Simulation summary

GeP2 (space group Pnma) by DFT (r2SCAN) → enthalpy of formation -0.02 eV per atom
rhombohedral CaMgSn2O6 (space group R-3) by DFT (r2SCAN) → enthalpy of formation -2.39 eV per atom
double perovskite Cs2AgAsCl6 by DFT (r2SCAN) → enthalpy of formation -1.43 eV per atom
tetragonal LiTi2WIn2 (space group P4/mmm) by DFT (r2SCAN) → crystal density 8.05 g cm⁻³, atomization energy per atom 4.18 eV per atom, density of states at the Fermi level 0.617 per eV per atom
Pd2Ga (space group Pnma) by PBEsol, at 300 K with vibrations → PBEsol volume at 300 K including vibrational effects 14.48 Å³ per atom; vs measured: volume 14.54 Å³/atom (diffraction)
rhombohedral Zn3SeS2 (space group R3m) by hybrid DFT (HSE06) → calculated band-gap energy 2.76 eV
Sc3Ir3SnP2 (space group P-62m) by DFT (r2SCAN) → intrinsic resistivity at 300 K 33.3 micro-ohm cm
tetragonal TiGeO4 (space group I41md) by DFT (r2SCAN) → static dielectric constant ε_0 140.6
orthorhombic ScPtSn (space group Pnma) by DFT (r2SCAN) → fraction of incident solar radiation absorbed by a flat surface 49 %, localized surface plasmon resonance quality factor −ε_1/ε_2 at 633 nm 0.00, optical reflectivity at a wavelength of 633 nm 42 %
rhombohedral antimony triiodide by hybrid DFT (HSE06) → calculated band-gap energy 2.61 eV; vs measured: band gap 2.3 eV
rhombohedral AuScGeTe3 (space group R3m) by hybrid DFT (HSE06) → calculated smallest valence-to-conduction band separation at the same k-point 1.17 eV
LiCuSb (space group F-43m), wavelength: 555, thickness: 10 by DFT (PBEsol) → CIELAB red–green component 19, b* color value (+ yellow, − blue) 67, C* (CIE L*C*h) 70, fraction of incident solar radiation absorbed by a flat surface 29 %, visible light transmission (VLT) at 10 nm film thickness 85 %, width of the energy window where the principal components of Re ε differ in sign 0.00 eV
cubic LiMgHg2 (space group Fm-3m) by DFT (r2SCAN) → crystal density 9.27 g cm⁻³, E_compound − E_competing phases -2 meV atom⁻¹, atomization energy per atom 1.37 eV per atom, density of states at the Fermi level 0.29 per eV per atom
NaAlSiO4 (space group Pca21) by r²SCAN+rVV10 → enthalpy of formation -2.98 eV per atom; vs measured: NaAlSiO4 (phase not stated): formation enthalpy -2094.7 kJ/mol (298 K)
α-tin monoxide by DFT (r2SCAN) → electron DOS mass 0.47 m_0, lightest principal electron mass 0.22 m_0, heaviest principal electron mass 0.42 m_0, vertical energy gap from the conduction band edge to the next band up 0.00 eV, hole DOS mass 2.34 m_0, m_h* along the lightest direction 0.80 m_0
orthorhombic Mo2BC (molybdenum borocarbide) (space group Cmcm) by DFT (r2SCAN) → fraction of incident solar radiation absorbed by a flat surface 38 %, localized surface plasmon resonance quality factor −ε_1/ε_2 at 633 nm 0.00, optical reflectivity at a wavelength of 633 nm 63 %, visible light transmission (VLT) at 10 nm film thickness 12 %, reflectance difference between polarizations at 633 nm 13 points